Li2RhAl (F-43m): theory against experiment

Volume: calculated: LDA 12.75 Å³/atom; PBE 13.48 Å³/atom; rev-vdW-DF2 13.5 Å³/atom; PET-OMAD-S (machine-learned potential) 13.05 Å³/atom; r²SCAN 13.22 Å³/atom; vdW-DF 14.11 Å³/atom; MACE-MPA-0 (machine-learned potential) 13.58 Å³/atom; LAK 13.48 Å³/atom; PBEsol 13.07 Å³/atom; PW91 13.53 Å³/atom; rSCAN 13.33 Å³/atom; vdW-DF-cx 13.57 Å³/atom; SCAN+rVV10 12.92 Å³/atom; PET-MAD-S 1.6 (machine-learned potential) 13.21 Å³/atom | experiment: 13.57 Å³/atom (diffraction)
Lattice constant a: calculated: PBEsol 5.935 Å; r²SCAN 5.956 Å | experiment: 6.011 Å (diffraction)